Calculated properties

Rh2InGa (Fm-3m), (110) surface by r2SCAN+rVV10 => surface energy 1.44 J/m²
HfNi3Cu2 (11-20) (R3m), spin-restricted by DFT-r2SCAN => work function 4.20 eV
Ti4Nb2HgB10O2 (P-6m2) by DFT-r2SCAN => formation energy -1.23 eV per atom
Zr5Pb3 (P63/mcm) by r2SCAN+rVV10 => volume 23.4 Å³ per atom; vs observed: volume 23.04 Å³/atom (diffraction)
Sc2Zr3Ir3Cu2Sn2Sb3 (R3m) by r2SCANh => volume 20.5 Å³ per atom
ScMgTi2Al3 (P-6m2) by DFT-r2SCAN => magnetic moment 0.00 μB per atom
AlGeTe (R-3m) by DFT-HSE06 => calculated least direct gap 1.26 eV, calculated band gap with spin-orbit coupling 1.19 eV
Ba2AgSb (111) (Fm-3m) by r2SCAN+rVV10 (remark: may be polar) => surface energy 0.64 J/m²
Ag2BiO4 (P43) by DFT-r2SCAN => volume 13.3 Å³ per atom
Zr5MoN6 (C2/m) by DFT-r2SCAN => shear modulus 143 GPa, Young's modulus 366 GPa
Cs2TaVN4 (F-43m) by DFT-r2SCAN => shear modulus 42 GPa, Young's modulus 113 GPa
VWO5 (Pnma) by DFT-r2SCAN => bulk modulus 95 GPa
Na2LuBiTe4 (P2/m), (001) surface by r2SCAN+rVV10 => surface energy 0.45 J/m²
Fe2Rh3Al (11-20) (P-3m1) by DFT-r2SCAN => work function 4.79 eV
Ba6PdCu (P-31c) by DFT-r2SCAN => magnetic moment 0.00 μB per atom
MnFeMoSb2(PO4)6 (R3) by r2SCAN+U => shear modulus 47 GPa, Young's modulus 115 GPa
K7BiTe2 (Immm) by DFT-HSE06 => calculated band gap 0.79 eV
La13Nd6O28 (R3m) by DFT-r2SCAN => shear modulus 38 GPa, Young's modulus 104 GPa
Al6HfTcSi16O42(O2)3 (P1) by r2SCAN+rVV10 (remark: the magnetic order is undecided) => largest atomic moment 1.56 μB, magnetisation 0.04 T, lead of parallel spins over the best other order 0.0 meV per magnetic atom
C14 W2Co3Si (21-30), spin-restricted by DFT-PBEsol => work function 4.66 eV
LiGaSiTeSe3 (P1) by DFT-HSE06 => calculated least direct gap 3.07 eV, calculated band gap with spin-orbit coupling 2.78 eV
BiZn6InSn4O6 (Pm) by r2SCAN+rVV10 => volume 17.0 Å³ per atom
TiGe3Si8N16 (Pm) by the study of doping limits (r2SCAN, against HSE06's band edges) => n-type doping limit below the conduction-band bottom -0.52 eV
WSbAsSe2 (Pca21) by HSE06+D3 => magnetic moment 0.00 μB per atom
CaZn3As3 (P63mc) by DFT-r2SCAN => magnetic moment 0.00 μB per atom
CsEuF4 (Pnma) by DFT-r2SCAN (remark: the magnetic order is undecided) => largest atomic moment 5.88 μB, magnetisation 0.69 T, lead of parallel spins over the best other order 0.0 meV per magnetic atom
Ni3ZnGa2 (P-3m1) by DFT-r2SCAN => magnetic moment 0.00 μB per atom
CsGdRu4Si4 (P4/mmm) by DFT-r2SCAN (remark: the magnetic order is undecided) => magnetic moment 0.00 μB per atom
YTcSi2 (Cmcm) by DFT-r2SCAN (remark: the magnetic order is undecided) => magnetic moment 0.09 μB per atom
Ag3NbO4 (P-1) by DFT-HSE06 => calculated band gap 2.04 eV
CaNiGe (Pnma) by DFT-r2SCAN => bulk modulus 82 GPa
La3GeTe2 (Immm) by r2SCAN+D4 => bulk modulus 58 GPa